{"compound": "BaGa2Al2Se7", "space_group": "Pmn21, orthorhombic", "method": "HSE", "theoretical band gap [eV]": 2.88}
{"compound": "CuNiV2O7", "space_group": "P21/c, monoclinic", "method": "r²SCAN", "enthalpy of formation [eV atom⁻¹]": -1.98}
{"compound": "beta1-NiZn", "space_group": "P4/mmm, tetragonal", "observed": "volume 12.19 Å³/atom (diffraction)", "method": "r²SCAN", "V/N [Å3/atom]": 11.6}
{"compound": "PtAuTe4", "space_group": "P-3m1, trigonal", "system": "spin-paired calculation", "method": "r2SCAN+rVV10", "enthalpy of formation [eV atom⁻¹]": -0.23}